Simulation summary

| crystal | symmetry | system | functional | remark | result | measured |
|---|---|---|---|---|---|---|
| Cu4Zr2Se3S3 | Cm | -1.5% biaxial strain in the (001) plane | PBEsol | without LO-TO splitting | highest zone-center phonon frequency 360 cm-1 | - |
| HgCd3Te4 | Pmm2 | - | HSE06 | - | calculated smallest direct gap 1.074 eV | Cd0.75Hg0.25Te (alloy, F-43m): optical gap 1.15 eV (film, electrodeposited as x = 0.72, annealed at 300 C with Hg loss, optical absorption) |
| B2PAs | P-4m2 | at 16 GPa | r2SCAN | - | calculated band gap 1.19 eV | - |
| Ca3BPO3 | P63/mmc | - | PBEsol | doubtful | hole mass (harmonic mean over directions) 1.423 m_e | - |
| Sc3Bi2S | Immm | - | PBEsol | - | formation energy -1.08 eV/atom | - |
| LaAsO4 | I41/a | - | BEEF-vdW | - | formation energy -2.42 eV/atom | LaAsO4 (P21/c): formation enthalpy -1556.9 kJ/mol (298 K) |
| Sc4BSe3 | Cmmm | - | HSE06 | - | density of states within about 0.2 eV of the Fermi level 0.238 states/eV per atom | - |
| B2 ruthenium monoaluminide | Pm-3m | +1% biaxial strain in the (110) plane, other dimensions held | vdW-DF-cx | - | density of states within about 0.2 eV of the Fermi level 0.827 states/eV per atom; mean Fermi velocity 5.385 10⁵ m/s; energy relative to the unstrained cell 4.256 meV/atom; mean in-plane stress, positive in tension 4.836 GPa | - |
| Na2AgAsS4 | I-4 | - | r2SCAN+D3(BJ) | - | hole mass (harmonic mean over directions) 1.194 m_e | - |
| Ca2Co3Au | R-3m | - | r2SCAN+rVV10 | - | net magnetic moment 0.65 μB/atom | - |
| Sr3La4O9 | R32 | - | r2SCAN | - | density 5.358 g/cm³; mean distance to the nearest neighbour 2.363 Å; lattice constant a 6.212 Å; lattice constant c 26.78 Å; mean distance from the Sr site to its first shell of neighbours 2.598 Å | - |
| BeMgSn2As4 | I-4 | - | r2SCAN | - | volume 24.8 Å³/atom | - |
| CaRh2GaSi | I4mm | at 10 GPa | r2SCAN | without LO-TO splitting | highest zone-center phonon frequency 407 cm-1 | - |
| zinc aluminate spinel | - | - | vdW-DF | - | formation energy -2.79 eV/atom | formation enthalpy -2067 kJ/mol (cubic) |
| rock-salt titanium(III) nitride | - | -2.4% biaxial strain in the (111) plane | LAK | - | volume 9.5 Å³/atom | unstrained TiN (Fm-3m): volume 9.49 Å³/atom (diffraction) |
| MgZrSb | P4/nmm | - | r2SCAN | - | formation energy -0.64 eV/atom | - |
| Zr2InAl | I-4m2 | - | r2SCAN | - | resistivity times mean free path, ρλ (in the basal plane) 35.82 10⁻¹⁶ Ω m²; resistivity times mean free path, ρλ (along c) 20.50 10⁻¹⁶ Ω m² | - |
| GaAlBSb3 | Imm2 | - | PET-MAD-S 1.6 (machine-learned potential) | - | lowest optical phonon at the zone centre (negative if imaginary) 61.65 cm⁻¹; mean lattice thermal conductivity at 300 K 29.22 W/(m K); mean lattice thermal conductivity at 300 K with a single isotope of each element 30.29 W/(m K) | - |
| CdAlF6 | R-3 | - | PBEsol | - | volume 12.8 Å³/atom | - |
| In5GaAs3PSb2 | P1 | -1.2% biaxial strain in the (010) plane | r2SCAN | - | energy relative to the unstrained cell 2.126 meV/atom; mean in-plane stress, positive in tension -0.998 GPa | - |
| ZrCuAl5 | P4/mmm | - | PBEsol | - | phonon-limited resistivity at 300 K 30.2 μΩ cm | - |
| ScZrRuPt | F-43m | - | PET-OMat-S (machine-learned potential) | without LO-TO splitting | highest zone-center phonon frequency 234 cm-1 | - |
| Sb6S3Se2Te4 | Cm | at 4.5 GPa | rVV10 | - | lattice constant a 21.29 Å; lattice constant b 4.092 Å; lattice constant c 9.773 Å; density 6.036 g/cm³; mean distance to the nearest neighbour 2.825 Å; shortest distance from Te to its first shell of neighbours 2.950 Å | - |
| CsTlTiCl5Br | Imm2 | - | PBEsol | - | formation energy -1.63 eV/atom | - |
| ordered Mo2Si0.25Ge0.75 | P422 | - | HSE06 | - | volume 14.9 Å³/atom | - |
| MnFe2Pt3 | P4/mmm | - | r2SCAN | not the ground state | elastic constant C44 82.24 GPa; largest spin moment on one atom 4.144 μB | - |
| BaCaCu | I4mm | - | PBEsol | - | calculated band gap 0.00 eV | - |
| Ni3Sn-type Mn3Sn | - | - | PBEsol | without LO-TO splitting | highest zone-center phonon frequency 289 cm-1 | - |
| MoSbF6 | R-3 | - | PBEsol+U | - | volume 14.3 Å³/atom | - |
| CaLa2Mg | P4mm | - | WC | - | calculated band gap 0.00 eV | - |
| wurtzite boron monophosphide | - | - | HISS | - | calculated band gap 2.05 eV | BP (F-43m): band gap 2.1 eV |
| Ba3SiSe4O | R3m | - | PBEsol | doubtful: two programs disagree under PBEsol | hole mass (harmonic mean over directions) 1.367 m_e | - |